Simulation summary

Q: What does r2SCAN+D3(BJ)+SOC give for a (110) slab of GaTaO₄ (I4₁/amd, tetragonal) (9.1 Å thick film)?
A: The EA is 3.98 eV.

Task: estimate the GGA-PBEsol result for a (001) film of Ta (about 13 Å thick, with Fe for the outermost Ta).
Answer: density of electronic states g(E) within roughly 0.2 eV on either side of the Fermi level 1.296 states/eV per atom, spin polarization around the Fermi energy -5.93 % and maximum site-projected spin moment 1.841 Bohr magnetons

Task: estimate the GGA-PBEsol result for a (111) slab of fluorite-type PtAl₂ (Fm3̄m, cubic) (17.0 Å thick film).
Answer: surface energy per unit area 1.31 J/m^2

Measurements on YCI (C2/m) find a = 7.174, b = 3.866, c = 10.412 Å (diffraction structure determination, on the paper's own axes).
Q: What does r2SCAN+D3(BJ) give for YCI (C2/m)?
A: The lattice parameter along the a axis is 7.238 Å, the b-axis lattice constant is 3.885 Å, the c-axis length is 10.49 Å and the conventional unit-cell parameter β is 93.79 degrees.

Task: estimate the RPBE result for a (010) slab of Ni₂GaBi (Pmc2₁, orthorhombic) (6.0 Å thick film) (remark: doubtful: it includes the strain energy of another functional's geometry).
Answer: surface energy per unit area 0.27 J/m^2

Task: estimate the GGA-PBEsol result for a (010) slab of Mg₂ZnO₃ (Immm, orthorhombic) (6.3 Å thick film).
Answer: surface energy per unit area 0.93 J/m^2

Task: estimate the PET-MAD-S 1.6 (machine-learned potential) result for GeSi₃ (C2/m, monoclinic).
Answer: θD^el 490.1 K

Q: What does PET-OMAD-S (machine-learned potential) give for Al₃InAsSb₃ (Pm, monoclinic)?
A: The E_form is -0.14 eV per atom.

Task: estimate the PBEsol+SOC result for a sheet of Al2PBr.
Answer: EA 4.36 eV

Q: What does vdW-DF-cx give for a freestanding sheet of TaWS₄ (Cm, monoclinic) (thickness of 2 layers)?
A: The work function Φ is 5.82 eV.

Task: estimate the LDA result for a neutral Si vacancy in ZnSiO3 (R32) (40-atom cell) (remark: doubtful: the moment doesn't fit the electron count, so bands are partly filled on this k-mesh).
Answer: cell spin magnetic moment 1.868 Bohr magnetons and maximum site-projected spin moment 0.274 Bohr magnetons

Q: What does GGA-PBEsol give for SnSi3O8 (P2)?
A: The theoretical Eg is 3.71 eV.

Q: What does GGA-PBEsol give for HfZrO₄ (P4̄m2, tetragonal)?
A: The mean electronic dielectric constant ε∞ is 5.366, the directionally averaged long-wavelength refractive index is 2.316 and the birefringence (ne − no) is -0.115.

Task: estimate the GGA-PBEsol result for a (110) slab of Ba₂LiOsO₆ (Fm3̄m, cubic) (8.6 Å thick film).
Answer: density of electronic states g(E) within roughly 0.2 eV on either side of the Fermi level 0.482 states/eV per atom

Task: estimate the GFN1-xTB (tight binding) result for the point defect Va_Mo⁰ (site 1 of 2) in NbMo₃S₈ (P6̄m2, hexagonal) (36-atom supercell) (remark: doubtful: it relaxed to a cell whose proportions differ from the given one's by over 8%).
Answer: density of electronic states g(E) within roughly 0.4 eV on either side of the Fermi level 0.455 states/eV per atom

Q: What does r²SCAN give for the point defect Fe_Al in AlN (F4̄3m, cubic) (1 in every 27 substituted)?
A: The cell spin magnetic moment is 5 Bohr magnetons and the maximum site-projected spin moment is 3.857 Bohr magnetons.

Task: estimate the r²SCAN result for the (11-20) surface of TiNbN2 (P-6m2) (8.7 Å film) (remark: doubtful: it includes the strain energy of another functional's geometry).
Answer: surface energy per unit area 2.83 J/m^2

Task: estimate the GGA-PBE result for a neutral W-on-Ti antisite in WTiC2 (R-3m) (28-atom cell).
Answer: density of electronic states g(E) within roughly 0.4 eV on either side of the Fermi level 0.357 states/eV per atom

As measured, bulk NiAs (niccolite, P63/mmc) has a band gap of 0 eV (metallic, no gap).
Q: What does vdW-DF-C09 give for a (112̄0) slab of nickeline (NiAs) (7.2 Å thick film)?
A: The theoretical Eg is 0.00 eV.

Task: estimate the PBE+D3(BJ) result for a freestanding sheet of BiSbSeTe₂ (P2₁/m, monoclinic) (1-layer-thick film).
Answer: energy of cleavage 0.43 J/m^2

Task: estimate the GGA-PBE result for YBi₃Cl₁₂ (Im3̄m, cubic) (remark: doubtful: it includes the strain energy of another functional's geometry).
Answer: E_form -1.29 eV per atom

Task: estimate the r²SCAN result for a (110) slab of FeCoPtNi (P4mm, tetragonal) (3.7 Å thick film).
Answer: net magnetization 1.61 μB per atom

Experimentally, Fe (Im-3m) has an ordered moment of 2.2 μB (for Fe, neutron scattering).
Q: What does GGA-PBEsol give for bcc Fe?
A: The density of electronic states g(E) within roughly 0.2 eV on either side of the Fermi level is 0.972 states/eV per atom, the Fermi velocity averaged over the Fermi surface is 3.941 10⁵ m/s, the spin polarization around the Fermi energy is 45.71 % and the maximum site-projected spin moment is 2.189 Bohr magnetons.

Q: What does PBE+D3(BJ) give for TiSnS₄ (P2/m, monoclinic)?
A: The E_form is -0.89 eV per atom.